Computed values

| Compound | Symmetry | Case | Theory | Remark | V/N [Å³/atom] | expt. |
|---|---|---|---|---|---|---|
| KCa4AsO3 | P-6m2 | - | PBE | - | 24.5 | - |
| BiCuSe2 | P3m1 | - | PBE+D3(BJ) | - | 26.4 | - |
| Ru6MoSi6 | P6/mmm | - | MACE-MPA-0 (machine-learned potential) | - | 14.0 | - |
| NiCoF4 | Cmmm | +2.4% isotropic strain within the (001) plane | PBE | - | 12.1 | - |
| face-centered cubic Ru | - | - | PBE | - | 13.8 | Ru (P63/mmc): volume = 13.55 Å³/atom (diffraction) |
| ZnCuCdTe3 | Imm2 | uniaxially strained by +0.5% along [010] | PBEsol | - | 28.6 | - |
| Nb2ZrSnS8 | P3m1 | +0.8% isotropic strain within the (0001) plane | GFN1-xTB (tight binding) | doubtful: it relaxed to a cell whose proportions differ from the given one's by over 8% | 17.8 | - |
| Cd3MgTe4 | P3m1 | uniaxially strained by +3% along [11-20] | PBE+D3 | - | 34.3 | - |
| In4PN3 | P-43m | - | MACE-MPA-0+D3(BJ) (machine-learned potential) | - | 17.6 | - |
| SiGe | C2/c | - | GFN1-xTB (tight binding) | - | 23.1 | - |
| Nb3Ru2N5 | R-3m | - | PET-OMat-S (machine-learned potential) | - | 10.5 | - |
| MoIrSi | F-43m | - | r2SCAN | - | 16.5 | - |